orthorhombic Bi1 O6 Sr2 Ta1 (#25) was studied in HSE06@PBE, where its computed smallest direct gap equals 3.235 eV. Within DFT-LDA, rhombohedral Bi1 Li2 Nb1 O6 (#146) (under uniaxial strain of +1.5% in the [0001] direction, other dimensions fixed) (remark: doubtful) is found to have a hole mass (harmonic mean over directions) of 2.454 m_e. TiSn3S3Se5 (P3m1) was studied in MACE-MPA-0+D3(BJ) (machine-learned potential), where its elastic constant C44 equals 8.51 GPa and its Poisson's ratio (Hill average) equals 0.252. Within DFT (PBEsol), hexagonal Al3 C5 Ta3 (#194) (keeping the Zr3Al3C5 lattice) is found to have a density of states within about 0.4 eV of the Fermi level of 0.292 states/eV per atom. GeSi5 (Imm2) (at 8 GPa) was studied in DFT-LDA (remark: without LO-TO splitting), where its highest zone-center phonon frequency equals 553 cm-1. Within DFT (PBEsol), cubic Al2 Mo1 (#225) (keeping the Al2Cu lattice) is found to have a lowest optical phonon at the zone centre (negative if imaginary) of 324.5 cm⁻¹. Within PBE+rVV10L, Cu (Fm-3m) is found to have a density of states within about 0.2 eV of the Fermi level of 0.297 states/eV per atom and a mean Fermi velocity of 10.98 10⁵ m/s. Within PET-MAD-S 1.6 (machine-learned potential), rhombohedral C2 Ti1 V1 W1 (#160) (+3.6% (0001) biaxial strain) is found to have an energy relative to the unstrained cell of 37.00 meV/atom and a mean in-plane stress, positive in tension of 14.53 GPa. Within DFT (PBE), monoclinic Ag1 As1 Mg1 S3 (#9) (remark: doubtful) is found to have a hole mass (harmonic mean over directions) of 1.363 m_e. corundum-type In2O3 (R-3c) was studied in r2SCAN meta-GGA, where its volume equals 12.8 Å³/atom. In experiments on it, the volume is 12.61 Å³/atom (diffraction). Within r2SCAN meta-GGA, orthorhombic Br1 In1 (#63) (pressurized to 4.5 GPa) is found to have a computed band gap of 0.47 eV. Experiment gives Br1 In1 (Cmcm) at ambient pressure a band gap of 2.13 eV (single crystal, 2 K, wavelength-modulated absorption). tetragonal C1 Cr2 N2 Zr1 (#107) ((001) plane strained biaxially by -3.6%, remaining dimensions unchanged) was studied in r2SCAN meta-GGA, where its net magnetic moment equals 0.84 μB/atom. KWO3 (Pm-3m) was studied in r2SCAN meta-GGA, where its density equals 7.448 g/cm³, its mean distance to the nearest neighbour equals 2.124 Å, its lattice constant a equals 3.924 Å and its mean distance from the K site to its 12 nearest neighbours equals 2.774 Å. breithauptite (NiSb) (#194) was studied in MACE-MPA-0 (machine-learned potential) (remark: without LO-TO splitting), where its highest zone-center phonon frequency equals 245 cm-1. Within r²SCAN+rVV10, tetragonal Cl1 F1 Li2 (#123) is found to have a volume of 12.5 Å³/atom. tetragonal Ge1 Pt2 Si1 (#99) was studied in PET-OMat-S (machine-learned potential), where its bulk modulus equals 155 GPa.